compound; symmetry; lab value; functional; result
C13H19BO3; P-1; -; r²SCAN+rVV10; "hole eff. mass (a direction) 2.4 m_e; hole effective mass mh* at 15° from [010] 18 m_e; hole effective mass at 12 degrees from the direction perpendicular to the ab plane 41 m_e"
NaBiSi2O6; C2/c, no. 15; -; r²SCAN shifted to the HSE06 gap; "n∞ 1.80; optical dielectric constant 3.24; real part of the complex refractive index at 589 nm 1.83; optical anisotropy Δn in the long-wavelength limit 0.085; refractive-index anisotropy at 589 nm 0.092; νd 40"
SrPH; R3m, no. 160; -; HSE06 hybrid DFT; "calculated direct band gap 2.54 eV; calculated Eg^SOC 1.52 eV"
Ba2Sr3Sn4; P21/c, no. 14; -; HSE06 hybrid DFT; calculated electronic band gap 0.00 eV
In2O3; Pbca, no. 61; In2O3 (cubic, Ia-3): electron mass 0.3 m_e; r2SCAN meta-GGA; electron effective mass 0.19 m_e
SrHg; Pm-3m, no. 221; -; r2SCAN meta-GGA; N(EF) 0.62 per eV per atom
TbNi(SO4)(OH)3; Pnma; -; r²SCAN+U; K0 83 GPa
Zr2Ni2SnSb; I-42d, no. 122; -; r2SCAN meta-GGA; "volume-normalised absorption cross-section of a small spherical particle in water over 400–700 nm 6.4 μm²/μm³; volume-normalised absorption cross-section of a small spherical particle in water over 700–1350 nm 1.6 μm²/μm³"
K2NaScF6; I4/m, no. 87; -; r2SCAN meta-GGA; "NN Sc–F separation 2.01 Å; NN Na–F separation 2.24 Å; NN K–F separation 2.74 Å"
Zr3IrGa3; Cmcm, no. 63; -; r2SCAN meta-GGA; "volume-normalised absorption cross-section of a small spherical particle in water over 400–700 nm 17 μm²/μm³; volume-normalised absorption cross-section of a small spherical particle in water over 700–1350 nm 5.6 μm²/μm³"
Sc3MgRu4; R-3m, no. 166; -; r2SCAN meta-GGA; "electric field gradient Vzz at Mg -0.07 ×10²¹ V/m²; η of the EFG at Mg 0.00; absolute value of eQV_zz/h at the magnesium nucleus 0.352 MHz; highest nuclear quadrupole resonance frequency of magnesium 0.106 MHz"
Ti2TaSe6; P-31m, no. 162; -; r²SCAN+rVV10; "imaginary dielectric function ε2 (interband only) at 0.5 eV 13; imaginary dielectric function ε2 (interband only) at 0.75 eV 11; imaginary dielectric function ε2 (interband only) at 1 eV 13; imaginary dielectric function ε2 (interband only) at 1.25 eV 14; imaginary dielectric function ε2 (interband only) at 1.5 eV 15; imaginary dielectric function ε2 (interband only) at 2 eV 7.9"
Rb3Cd2Br3Cl4; Immm, no. 71; -; HSE06 hybrid DFT; "calculated direct band gap 3.59 eV; calculated Eg^SOC 3.07 eV"
La2CuRhO6; P-1; -; r²SCAN+U; calculated Eg (insulating spin channel) 2.17 eV
TaPdAu; Imm2; -; r2SCAN meta-GGA; "imaginary dielectric function ε2 (interband only) at 0.5 eV 27; imaginary dielectric function ε2 (interband only) at 0.75 eV 19; imaginary dielectric function ε2 (interband only) at 1 eV 17; imaginary dielectric function ε2 (interband only) at 1.25 eV 19; imaginary dielectric function ε2 (interband only) at 1.5 eV 28; imaginary dielectric function ε2 (interband only) at 2 eV 21"
Na2Cd2TeO6; C2/m; -; HSE06 hybrid DFT; calculated electronic band gap 3.14 eV
CuGa2AsSe2; I-4m2; -; r2SCAN meta-GGA; "Cu 3d electron count per atom (filled states) 9.8; band center ε_3d − E_VBM of occupied Cu states -1.87 eV; Ga 4s electron count per atom (filled states) 1.1; band center ε_4s − E_VBM of occupied Ga states -7.69 eV; Ga 4p electron count per atom (filled states) 1.7; As 4s electron count per atom (filled states) 1.4"
Ba2Fe2P2N; C2/m; -; r²SCAN shifted to the HSE06 gap; "calculated E_onset − Eg 0.17 eV; lowest photon energy with direct absorption coefficient α_dir ≥ 10 μm⁻¹ 1.65 eV; direct absorption coefficient at 589 nm 33 per μm; limiting efficiency of a 0.5-micrometre-thick solar cell based on the direct absorption spectrum 27.8 %"
NiPd12Zn3; P4/mmm, no. 123; -; r2SCAN meta-GGA; site-projected magnetic moment of Ni 1.01 μ_B
K2ThBr6; P21/c; -; r²SCAN+rVV10; "electron density-of-states effective mass 26 m_e; conduction band effective density of states Nc at room temperature 3.4e+21 cm⁻³; energy separation to the next conduction band 0.00 eV; hole effective mass mh* 7.2 m_e; valence band DOS mass 14 m_e; NV (300 K) 1.3e+21 cm⁻³"
LuCuGa2; Cmcm, no. 63; -; r2SCAN meta-GGA; "average volume of lutetium atoms by Bader partitioning 14.9 Å3; average volume of copper atoms by Bader partitioning 15.8 Å3; average volume of gallium atoms by Bader partitioning 18.2 Å3"
Fe3GaC; R-3m, no. 166; -; r2SCAN meta-GGA; "real part of the dielectric function at 633 nm 6.7; imaginary part of the dielectric function at 633 nm 14"
LiBa2AlGe2; Ibam, no. 72; -; r2SCAN meta-GGA; "imaginary dielectric function ε2 (interband only) at 0.5 eV 6.9; imaginary dielectric function ε2 (interband only) at 0.75 eV 5.6; imaginary dielectric function ε2 (interband only) at 1 eV 6.0; imaginary dielectric function ε2 (interband only) at 1.25 eV 8.0; imaginary dielectric function ε2 (interband only) at 1.5 eV 9.2; imaginary dielectric function ε2 (interband only) at 2 eV 18"
Tb3AlC; Pm-3m, no. 221; -; r2SCAN meta-GGA; "L* (CIELAB colour) 74; CIELAB a* 5; yellowness (b*) -8; C* value in CIELAB color space 9"
BaCu5AuP2; P4/mmm, no. 123; -; r2SCAN meta-GGA; maximum ρλ over the transport axes 27.6 ×10⁻¹⁶ Ω m²
CaTaNbIr2; I-4m2; -; r2SCAN meta-GGA; "absolute value of eQV_zz/h at the tantalum nucleus 1989 MHz; highest nuclear quadrupole resonance frequency of tantalum 426 MHz; electric field gradient Vzz at Nb 10.1 ×10²¹ V/m²; η of the EFG at Nb 0.00; absolute value of eQV_zz/h at the niobium nucleus 77.9 MHz; highest nuclear quadrupole resonance frequency of niobium 13.0 MHz"
Ce2O3; Ia-3, no. 206; -; r²SCAN+U; "valence band edge splitting ΔEv between spin channels 3.09 eV; width of the fully spin-polarized energy window above the CBM 0.21 eV"
CoAl2O4 spinel; -; ordered moment 2.4 μB (spinel, powder, for Co, 1.6 K, zero-field 59Co NMR with measured hyperfine coupling); r²SCAN+U; largest sphere-integrated spin magnetic moment 2.50 μ_B
Rb2LiCaI5; Cmc21, no. 36; -; r²SCAN+rVV10; "average Rb Bader charge 0.83 e; average Li Bader charge 0.89 e; average Ca Bader charge 1.53 e; average I Bader charge -0.82 e"
Ti6Ni5Zn; C2/m, no. 12; -; r2SCAN meta-GGA; calculated electronic band gap 0.00 eV
Mg2PaPuO8; Cmmm, no. 65; -; HSE06 hybrid DFT; calculated direct band gap 2.24 eV
Ti5Te; Cmmm, no. 65; -; r2SCAN meta-GGA; "rigidity modulus 39.8 GPa; Young's modulus E 106 GPa; ν 0.33; mass per unit volume 5.69 g/cm3; modulus of hydrostatic compression 107 GPa; universal elastic anisotropy index 8.4"